DFT results

W6Re2PtC7 [P-6m2, no. 187]
functional: r²SCAN
incompressibility: 389 GPa

Ac2S3 [Pnma]
functional: HSE06
computed band gap Eg: 2.14 eV

Ag3ScSb2S6 [R-3, no. 148]
functional: r2SCAN+rVV10
volume per atom: 24.9 Å³ per atom

CsTl3F4 [P4/nmm, no. 129], (001) surface plane
functional: r2SCAN+rVV10
specific surface energy: 0.16 J/m^2

Hf2V2Si3 [P21/c, no. 14]
functional: r²SCAN
computed band gap Eg: 0.00 eV

AgSnSbTe3 [P3m1]
functional: r²SCAN
net magnetization: 0.00 μB per atom

NiCrO4 [Cmcm, no. 63]
functional: r2SCAN+U+rVV10
ΔEf: -1.54 eV/atom

AgCuO2 [R-3m]
functional: r²SCAN
computed band gap Eg: 0.25 eV

Li8HgSn11Br32 [C2/m, no. 12]
functional: HSEsol
ΔEf: -1.02 eV/atom

Mo5Ge3 [I4/mcm, no. 140]
functional: r²SCAN
theoretical density: 9.64 g/cm^3
energy above the convex hull of competing phases: 47 meV atom⁻¹
cohesive energy: 5.08 eV/atom
N(EF): 0.53 per eV per atom

CrZr15O6N18 [R3, no. 146], without spin polarization
functional: r²SCAN
computed direct gap Eg^dir: 1.34 eV

YAlTeS2 [P-3m1, no. 164]
functional: HSE06+D3
volume per atom: 26.3 Å³ per atom

Ta3VP4 [Pmm2]
functional: GGA-PBEsol
G: 126 GPa
Young modulus: 315 GPa

NaAlSiO4 [I-4]
functional: r²SCAN
volume per atom: 13.2 Å³ per atom
measured: NaAlSiO4 (P32): volume 13.44 Å³/atom (300 K, diffraction)

LaO [P-3m1, no. 164]
functional: r2SCAN+rVV10
theoretical density: 5.51 g/cm^3
energy above the convex hull of competing phases: 104 meV atom⁻¹
cohesive energy: 6.57 eV/atom

Tl2S3 [R-3m, no. 166]
functional: r2SCAN+rVV10
net magnetization: 0.00 μB per atom

Mo3Sb [Pm-3n, no. 223], (110) surface plane
functional: GGA-PBEsol
work function φ: 4.41 eV

spinel MgSc2Se4
functional: r2SCAN+rVV10
ΔEf: -1.83 eV/atom

rocksalt YS [Fm-3m, no. 225], (001) surface plane
functional: r²SCAN
work function φ: 2.25 eV

AlCrMoO6 [P42nm, no. 102]
functional: r2SCAN+U
largest atom-resolved magnetic moment: 2.37 μ_B
net magnetization: 0.00 T
energy by which FM order is favored over the best competing order: -3 meV per magnetic atom

half-Heusler NbRuSb [F-43m, no. 216]
functional: an optimally tuned hybrid with spin-orbit coupling
computed band gap Eg: 0.57 eV

NaSnP [P21/c, no. 14]
functional: r2SCAN+rVV10
volume per atom: 25.5 Å³ per atom

Chevrel-phase Mo3Te4, (01-12) surface plane
functional: r²SCAN
specific surface energy: 0.37 J/m^2

Ho8Al4Ge8H [P4, no. 75], without spin polarization
functional: r²SCAN
ΔEf: -0.76 eV/atom

Pb3NdAlTi3O12 [Cm, no. 8]
functional: r²SCAN
volume per atom: 12.8 Å³ per atom

RbTcO4 [Pbcn, no. 60], (010) surface plane
functional: r2SCAN+rVV10
VBM depth below vacuum: 7.72 eV

RbScHf3N5 [R3m, no. 160]
functional: r²SCAN
area fraction of the dominant facet family in the Wulff shape: 59 %
elongation ratio of the Wulff shape: 1
equilibrium crystal shape (ECS) sphericity Ψ: 0.67

Hf4SbO6(AsO4)3 [Cm, no. 8], V_O (q = 0), under oxygen-rich conditions
functional: r²SCAN
E_form: 1.36 eV

KNa11BiNb3O16 [Cm]
functional: r²SCAN
volume per atom: 12.8 Å³ per atom

CdAl2SiSb4 [I-42m, no. 121], H_i
functional: r2SCAN+rVV10, against HSE06's band edges
EC − ED: 0.92 eV
defect acceptor level above the valence band edge: 0.52 eV
depth of the deepest CTL from the closest band edge: 0.52 eV
H⁺ interstitial formation energy at the valence band edge: 1.24 eV

Ca2AgCd3As4 [P-3m1, no. 164], V_Ca (q = 0), under calcium-rich conditions
functional: r²SCAN
E_form: 4.85 eV

CsCu2PaSe4 [C2/m, no. 12]
functional: r²SCAN
volume per atom: 28.7 Å³ per atom